First-principles data

* Sn3Ge2Si in Imm2: PBEsol formation energy per atom 0.05 eV per atom
* InO in I4/mmm, no. 139: PBEsol on HSE06 bands + SOC electron mobility (directional average, 300 K) 719.1 cm²/Vs, electron mobility (⊥ c, 300 K) 488.8 cm²/Vs, μ_n (∥ c, T = 300 K) 1180 cm²/Vs, electron mobility at room temperature averaged over directions in the strained plane 488.8 cm²/Vs, μ_n (300 K, normal to strain plane) 1180 cm²/Vs, one-third of the trace of the hole mobility tensor at room temperature 83.67 cm²/Vs
* LaMo2Si2C in P4/mmm, no. 123, uniaxially strained by +2.4% along [110], zero transverse strain: PBEsol DOS within ~0.2 eV of E_F 0.472 states/eV per atom, strain-induced change in total energy 9.230 meV atom⁻¹, stress along the uniaxial loading direction (positive for tension) 7.427 GPa
* Cd2Si2P3Bi in C2: r2SCAN (remark: without LO-TO splitting) highest optical phonon frequency at Γ 459 1/cm
* SrCuSeF in P4/nmm, no. 129: r2SCAN average volume per atom 18.2 Å³ per atom [experiment: volume 18.25 Å³/atom (diffraction)]
* K4Se3S in P3m1, no. 156: r2SCAN average volume per atom 33.1 Å³ per atom
* ZrAl2Si2 in P-3m1, no. 164: PET-MAD-S 1.6 (machine-learned potential) elastic stiffness coefficient c44 64.68 GPa, Poisson's ratio ν_H in the Hill approximation 0.347, longitudinal acoustic velocity (polycrystalline average) 6.313 km/s, shear sound speed (polycrystalline) 3.059 km/s, θ_D from the mean sound velocity 389.4 K
* Ti2Sn3S7Se3 in P3m1, no. 156, uniaxially strained by +1.5% along [11-20]: rVV10 lowest Γ-point phonon frequency excluding acoustic modes (imaginary reported as negative) 15.05 1/cm
* YPb2 in Cmcm, +1.5% biaxial strain in the (100) plane, other dimensions held: r2SCAN ⟨d_NN⟩ 3.219 Å, shortest center-to-vertex distance in the Y coordination polyhedron 3.259 Å, longest Y bond length in the first coordination shell 4.032 Å
* Ca2PdAu in Fm-3m, no. 225: r2SCAN DOS within ~0.2 eV of E_F 0.462 states/eV per atom, avg. Fermi velocity v_F 7.037 10⁵ m/s, direction-averaged ω_p 5.692 eV, ρ × λ (directional average) 12.36 10⁻¹⁶ Ω m²
* Zr3TiPd2 in Amm2, no. 38: PBEsol DOS within ~0.4 eV of E_F 0.753 states/eV per atom, G_VRH 51.37 GPa, Young's modulus (Voigt–Reuss–Hill average) 137.1 GPa, largest normal-mode wavenumber at the simulation cell's Brillouin-zone center 246.8 1/cm, mixing enthalpy with respect to I4/mmm Zr2Pd and I4/mmm Ti2Pd 25.94 meV atom⁻¹, Poisson's ratio ν_H in the Hill approximation 0.334
* Pb4SnS3Se2 in Imm2, no. 44, -2% biaxial strain parallel to (100): r2SCAN (remark: doubtful: the gap is so narrow that the bands may be crossed or inverted) computed band gap 0.11 eV
* Cr3Co4Zn in R-3m, no. 166: HSE06 (remark: doubtful: the cell isn't fully relaxed) formation energy per atom 0.36 eV per atom
* BaCaMg in I4mm, no. 107, +1% biaxial strain parallel to (110): r2SCAN+D3(BJ)-ATM average volume per atom 42.0 Å³ per atom
* Rh5Zn in Cmmm: LDA (remark: doubtful: it includes the strain energy of another functional's geometry) formation energy per atom -0.09 eV per atom
* BaMnWO6 in P312, no. 149, uniaxially strained by -2% along [11-20]: r2SCAN average volume per atom 14.3 Å³ per atom
* Ta2O5 in Pmmn, no. 59, uniaxially strained by -2% along [001]: PBEsol computed band gap 2.20 eV [experiment: unstrained Ta2O5 (phase not stated): band gap 4.0 eV (approximate)]
* CaSnSe2 in P4/mmm, no. 123: RPA@r2SCAN (remark: doubtful: it includes the strain energy of another functional's geometry) mixing enthalpy with respect to Fm-3m SnSe and Fm-3m CaSe 6.357 meV atom⁻¹
* LaBiAl2O6 in Imm2, no. 44: RS-DDH+SOC computed direct band gap 4.889 eV
* SrMgPd6 in P4/mmm: PET-MAD-S 1.6 (machine-learned potential) bulk modulus K 103 GPa
* In2GaAlTe4 in C2, no. 5: r2SCAN computed direct band gap 0.879 eV
* Lu2AlSi2 in Immm, no. 71: HSE06 formation energy per atom -0.74 eV per atom
* Pd2Cd5Au in Cmmm: HSE06 average volume per atom 18.4 Å³ per atom
* SnBr2 in C2/m, +1.5% uniaxial strain along [100]: r2SCAN+rVV10 (remark: without LO-TO splitting) highest optical phonon frequency at Γ 165 1/cm
* RbAlPH in P6_3mc, no. 186: PBEsol G_VRH 26.12 GPa, Young's modulus (Voigt–Reuss–Hill average) 64.58 GPa, elastic stiffness coefficient c11 88.19 GPa, elastic stiffness coefficient c12 33.85 GPa, elastic stiffness coefficient c13 19.78 GPa
* SiO2 in Ibam, no. 72: optB86b-vdW (remark: doubtful: it includes the strain energy of another functional's geometry) formation energy per atom -2.93 eV per atom [experiment: SiO2 (amorphous, glass): formation enthalpy -903.49 kJ/mol]
* HgSc4As4Se in R3m, no. 160, uniaxially strained by +3% along [11-20]: PBEsol average volume per atom 27.7 Å³ per atom
* MgZnO2 in P4/mmm: MACE-MPA-0 (machine-learned potential) formation energy per atom -2.14 eV per atom
* BeRu3Ti4 in Im-3m: PBEsol bulk modulus K 207 GPa
* TiRh4Zn2Mg in P4/mmm, no. 123: r2SCAN average volume per atom 13.9 Å³ per atom
* MgZnSSe in R3m, no. 160, at 1.5 gigapascals: PBEsol static relative permittivity 8.2
* MgHfZn4 in P6/mmm: rMS-RPBEl (remark: doubtful: it includes the strain energy of another functional's geometry) formation energy per atom -0.22 eV per atom